{"formula": "zinc-blende BP", "sg": "F-43m", "xc": "r²SCAN", "mean atomic volume [A^3/atom]": 11.7, "lab value": "volume 11.77 Å³/atom (diffraction)"}